Simulation summary

GGA-PBE gives Cd substituting for Ga in GaBP2 (P-4m2) (12.5% Cd) a length of lattice vector a of 3.493 Å, a unit-cell parameter c of 5.267 Å, a mean dopant–neighbour distance over the 4 closest atoms of 2.442 Å and a ΔV/V (per-atom volumes) of 1.023 %.
GGA-PBE gives the (110) monoclinic Cu5Ni surface (C2/m, #12) (t_film = 9.8 Å) an avg. NN distance rNN of 2.496 Å, a distance between the top and bottom atomic planes of the slab of 8.550 Å and a shortest interatomic contact of 2.478 Å.
WC gives monoclinic SnSiGeN4 (P21/m, #11) (remark: doubtful: it includes the strain energy of another functional's geometry) an alloy formation enthalpy from the P21/m parent compounds Si2GeN4 and Sn2GeN4 of 36.86 meV/atom.
GGA-PBEsol gives substitutional chlorine on the selenium site (next to 3 Ge) in a sheet of GeSb2Se4 (1 of 16 replaced) a substitution energy E_sub of -0.49 eV.
GGA-PBEsol gives the (110) orthorhombic Li2SiO3 surface (Cmc21, #36) (t_film = 4.7 Å) an electron affinity (EA) of 1.74 eV.
r²SCAN gives the (010) surface of H-LaBO3 (P21/m) (5.1 Å film) a calculated energy band gap of 4.12 eV.
HSE03 gives substitutional lead on the bismuth site (site 2 of 2) in a sheet of InBi2SbTe6 (1 of 4 replaced) (remark: doubtful) a net spin magnetic moment per cell of 0.498 μ_B and a maximum site-projected spin moment of 0.065 μ_B.
LDA predicts that monoclinic InScGe2O7 (C2, #5) has an electron effective mass of 0.36 m_e.
SevenNet-0 (machine-learned potential) gives the (100) monoclinic ordered Mg0.6Zn0.4O surface (C2/m, #12) (t_film = 8.7 Å) a surface formation energy of 2.27 J m⁻².
rev-vdW-DF2 gives pyrochroite H2MnO2 (P-3m1, #164) (remark: not the ground state) a length of lattice vector a of 3.324 Å, a unit-cell parameter c of 4.617 Å, a theoretical density of 3.343 g cm⁻³, an avg. NN distance rNN of 1.223 Å and an average spacing between neighboring layers of 4.617 Å. Experiment gives it a = 3.34 Å (brucite type) and a density of 3.3 g/cm³ (pyrochroite).
r²SCAN gives cubic Si3N4 a calculated energy band gap of 4.03 eV. Measurements on it find a band gap of 5.05 eV.
r²SCAN gives As substituting for Se (next to 1 Mg and 3 Zn) in MgZnSe2 (P3m1) (1 in 18) a substitution energy E_sub of 2.56 eV.